Computed values

Compound  Symmetry  System  Theory  Remark  Result  expt.
triclinic W₂NbAl₉  P1̄, #2  -  r²SCAN  -  electronic density of states near the Fermi level (within about 0.4 eV) 0.223 states/eV per atom  -
Sn7Si9  R3m  -4.5% biaxial strain in the (0001) plane  LDA  -  strain energy 46.91 meV atom⁻¹; direction-averaged in-plane stress σip (positive for tension) -6.785 GPa  -
rhombohedral B₆P  R3̄m, #166  -  HSE06@PBE  -  calculated Eg^dir 3.479 eV  -
rhombohedral CrCl₃  -  -0.75% [112̄0] uniaxial strain  vdW-DF-C09  -  magnetization M 0.75 μB per atom  unstrained CrCl3 (rhombohedral low-temperature phase, R-3): saturation moment per atom = 0.75 μB (in a saturating field, 2 K, magnetization)
MnCoNi2  Pmmm  -0.5% uniaxial strain along [100]  MEAM (force field)  -  strain energy 0.185 meV atom⁻¹; uniaxial stress (+ tensile, − compressive) -1.053 GPa  -
tetragonal Sr₂TiSnO₆  P4/mmm, #123  -  PBEsol  -  volume 12.6 A^3/atom  -
cubic double perovskite Ba₂CaMoO₆  -  -  HSE06@PBE  -  calculated band gap 3.95 eV  -
monoclinic MoReC₂Se₂  P2/m, #10  -  LDA  -  E_f 0.64 eV atom⁻¹  -
tetragonal LaCu₂Ge₂  I4/mmm, #139  -  PBEsol  -  E_f -0.60 eV atom⁻¹  -
triclinic LiAgCO₃  P1, #1  P1-type order, 67% pairs of dissimilar atoms  MACE-MPA-0 (machine-learned potential)  doubtful: it relaxed to a cell whose proportions differ from the given one's by over 8%  Debye temperature from elastic constants 252.6 K  -
Au2Sn  P63/mmc  -  PBE  -  electronic density of states near the Fermi level (within about 0.2 eV) 0.323 states/eV per atom  -
MgCd2ZnSe4  Amm2  -2.4% uniaxial strain along [100]  r²SCAN  -  calculated band gap 1.52 eV  -
MoAlB MAB phase  -  -  PBEsol  -  volume 11.5 A^3/atom  volume = 11.61 Å³/atom (diffraction)
trigonal CdZn₃S₂Se₂  P3m1, #156  biaxially strained by -2.4% in the (0001) plane  Stillinger-Weber (force field)  -  strain energy 10.90 meV atom⁻¹; direction-averaged in-plane stress σip (positive for tension) -3.331 GPa  -
tetragonal MoWO₆  P4/mmm, #123  -  PBE  -  lattice parameter a 5.412 Å; lattice parameter c 3.827 Å; calculated density 5.568 g/cm3; average nearest-neighbour interatomic distance 1.910 Å; shortest center-to-vertex distance in the O coordination polyhedron 1.909 Å; maximum distance from O to its first-shell neighbors 1.918 Å  -
monoclinic WTiV₂S₈  C2/m, #12  -  PBE  -  electronic density of states near the Fermi level (within about 0.4 eV) 0.688 states/eV per atom; spin polarization near the Fermi level 15.46 %; largest on-site spin moment 0.482 Bohr magnetons  -